First-principles data

Q: What does DFT-LDA give for P substituting for Ge in GeC7 (P-43m) (1 in 8)?
A: The unit cell dimension a is 3.811 Å, the doped-site bond distance d_avg, averaged over the 4 nearest neighbours is 1.719 Å and the volume change per atom is -0.704 %.

Q: What does DFT (r2SCAN) give for W2VN3 (Amm2, orthorhombic)?
A: The unit cell dimension a is 2.797 Å, the b-axis lattice constant is 2.834 Å and the c-axis lattice parameter is 14.63 Å.

Task: estimate the PBE+D3(BJ) result for SnZrSe4 (P2/m, monoclinic).
Answer: unit cell dimension a 5.972 Å, b-axis lattice constant 3.773 Å, c-axis lattice parameter 6.708 Å, density ρ 5.781 g/cc, average nearest-neighbor distance ⟨dNN⟩ 2.698 Å and lattice angle β of the conventional cell 92.19 degrees

Task: estimate the DFT (PBEsol) result for Si on the Ga site (Si_Ga) (site 2 of 2) in AlGa2P3 (P3m1, trigonal) (12.5% Si).
Answer: unit cell dimension a 3.857 Å, c-axis lattice parameter 9.340 Å, doped-site bond distance d_avg, averaged over the 4 nearest neighbours 2.288 Å and volume change per atom -0.767 %

Task: estimate the DFT (r2SCAN) result for S on the N site (S_N) (next to 3 Ga and 3 Sc) in ordered Sc0.75Ga0.25N (R-3m, rhombohedral) (1 in 16).
Answer: unit cell dimension a 3.176 Å, c-axis lattice parameter 30.89 Å, doped-site bond distance d_avg, averaged over the 6 nearest neighbours 2.386 Å and volume change per atom 3.433 %

Q: What does DFT (r2SCAN) give for VTaC2 (P4/mmm, tetragonal)?
A: The unit cell dimension a is 3.073 Å and the c-axis lattice parameter is 4.327 Å.

Task: estimate the DFT-LDA result for Sc3Y2N5 (C2/m, monoclinic).
Answer: unit cell dimension a 10.76 Å, b-axis lattice constant 3.253 Å and c-axis lattice parameter 7.980 Å

Q: What does DFT (PBE) give for Zn8InMg11O20 (R-3m, rhombohedral)?
A: The unit cell dimension a is 6.138 Å and the c-axis lattice parameter is 37.49 Å.

Q: What does DFT (PBE) give for ordered Ga0.6Al0.4P0.6As0.4 (Cm, monoclinic)?
A: The unit cell dimension a is 13.12 Å, the b-axis lattice constant is 3.959 Å, the c-axis lattice parameter is 9.697 Å and the lattice angle β of the conventional cell is 119.5 degrees.

Task: estimate the DFT (PBEsol) result for orthorhombic tridymite (silicon(IV) oxide) (C2221, orthorhombic).
Answer: unit cell dimension a 5.001 Å, b-axis lattice constant 8.877 Å, c-axis lattice parameter 8.316 Å, density ρ 2.162 g/cc, average nearest-neighbor distance ⟨dNN⟩ 1.615 Å and smallest interatomic separation 1.610 Å
Experiment gives it a = 5.034, b = 8.755, c = 8.212 Å (diffraction, on the paper's own axes) and a density of 2.26 g/cm³ (α-tridymite, natural mineral).

Task: estimate the DFT (PBEsol) result for Li substituting for Cd in Cd4SeS3 (P-43m) (1 in 16).
Answer: unit cell dimension a 5.852 Å, doped-site bond distance d_avg, averaged over the 4 nearest neighbours 2.444 Å and volume change per atom -1.430 %

Task: estimate the rev-vdW-DF2 result for Mg on the Sc site (Mg_Sc) in Ge2Sc2Te5 (P-3m1, trigonal) (1 in 8).
Answer: unit cell dimension a 4.167 Å, c-axis lattice parameter 17.07 Å, doped-site bond distance d_avg, averaged over the 6 nearest neighbours 3.028 Å and volume change per atom -0.045 %

Q: What does DFT (r2SCAN) give for ordered In0.625Ga0.25Al0.125Sb (Amm2, orthorhombic)?
A: The unit cell dimension a is 4.526 Å, the b-axis lattice constant is 18.09 Å and the c-axis lattice parameter is 12.81 Å.

Q: What does DFT (PBEsol) give for Fe2CoNiB2 (Fmm2)?
A: The unit cell dimension a is 4.148 Å, the b-axis lattice constant is 6.930 Å and the c-axis lattice parameter is 7.131 Å.

Task: estimate the DFT (r2SCAN) result for As on the C site (As_C) in AlScCO (R-3m, rhombohedral) (1 in 8).
Answer: unit cell dimension a 3.339 Å, c-axis lattice parameter 30.06 Å, doped-site bond distance d_avg, averaged over the 3 nearest neighbours 2.299 Å and volume change per atom 3.826 %

Task: estimate the DFT (PBEsol) result for AgCo (R-3m, rhombohedral).
Answer: unit cell dimension a 2.670 Å, c-axis lattice parameter 13.32 Å, density ρ 10.10 g/cc, average nearest-neighbor distance ⟨dNN⟩ 2.670 Å and smallest interatomic separation 2.670 Å